Crystal  Symmetry  System  Functional  Remark  Mean atomic volume [Å3/atom]  observed
Ti-Fe-Ir-Zn compound TiFeIrZn  F4̄3m  -  r2SCAN  doubtful  14  -
Pt-Pb compound Pt₄Pb  I4/m  -  HSE12s  -  17  -
silver zinc iodide AgZn₂I₅  P1  pressure: 4.5 GPa  PET-OMat-S (machine-learned potential)  -  31  -
La-Sc-In-Ga compound La₂Sc₄InGa₅  I4/mmm  -  r2SCAN  -  22  -
cesium potassium gallium iodide Cs₂K₂GaI₅  C2  -  PET-MAD-S 1.6 (machine-learned potential)  -  49  -
Rb2O  P63/mmc  -  SCAN+rVV10  doubtful: it relaxed to a cell whose proportions differ from the given one's by over 8%  33  Rb2O (Fm-3m): volume 25.52 Å³/atom (diffraction)
indium gallium arsenide InGa₃As₄  Pmm2  +0.5% biaxial strain parallel to (010)  vdW-DF3-opt2  -  24  -
K₂Li₄LaAcAs₄  C2/m  +1% biaxial strain parallel to (001)  PBEsol  -  25  -